DFT results

When orthorhombic MgPb<sub>3</sub>Se<sub>2</sub>Te<sub>2</sub> (space group No. 65) is calculated with MACE-MPA-0 (machine-learned potential), the atomic volume is 30.7 Å³ per atom.
We ran HSE06 on orthorhombic La<sub>4</sub>Ag<sub>5</sub>Au (space group No. 38) and found that its atomic volume is 26.6 Å³ per atom.
We ran r2SCAN+D3(BJ)+SOC on BiTaS4 (space group P2/m) and found that its atomic volume is 23.4 Å³ per atom.
We ran r2SCAN-L on trigonal AlIn<sub>2</sub>N<sub>2</sub>P (space group No. 156) and found that its atomic volume is 16.7 Å³ per atom.
We ran PBEsol on rhombohedral Ti<sub>5</sub>Si (space group No. 155) (at 2.5 GPa) and found that its atomic volume is 15.4 Å³ per atom.
We ran r2SCAN on KRb5Ag2Br4 (space group C2/m) and found that its atomic volume is 42.4 Å³ per atom.
When rhombohedral TaTi<sub>3</sub>Si<sub>4</sub>C<sub>8</sub> (space group No. 160) (at 8 GPa) is calculated with PET-OMAD-S (machine-learned potential), the atomic volume is 11.3 Å³ per atom.
We ran vdW-DF2 on Ta2Re4W (space group C2/m) and found that its atomic volume is 16.9 Å³ per atom.
When hexagonal WC is calculated with SCAN, the atomic volume is 10.3 Å³ per atom. In the lab, WC (P-6m2) shows a volume of 10.38 Å³/atom (diffraction).
When rhombohedral MnGeN<sub>2</sub> (space group No. 166) is calculated with PET-OMat-S (machine-learned potential) (remark: not the ground state), the atomic volume is 10.9 Å³ per atom.
We ran SevenNet-0 (machine-learned potential) on cubic Laves phase NbCr<sub>2</sub> (-1% uniaxial strain along [110]) and found that its atomic volume is 14.0 Å³ per atom. In the lab, unstrained NbCr2 (Fd-3m) shows a volume of 14.13 Å³/atom (diffraction).
When C2H6Hg (space group P21/c) is calculated with r2SCAN+rVV10, the atomic volume is 10.3 Å³ per atom.
We ran PBEsol on orthorhombic CaSiOSe<sub>2</sub> (space group No. 19) and found that its atomic volume is 21.4 Å³ per atom.
We ran r2SCAN on LiTiSn2O6 (space group I4/m) and found that its atomic volume is 11.3 Å³ per atom.
We ran r2SCAN on BaYRe4P4 (space group P4/mmm) (at 3 GPa) and found that its atomic volume is 18.1 Å³ per atom.
We ran MACE-MPA-0 (machine-learned potential) on monoclinic Ni<sub>2</sub>Ag<sub>3</sub>Cu<sub>2</sub> (space group No. 12) and found that its atomic volume is 14.3 Å³ per atom.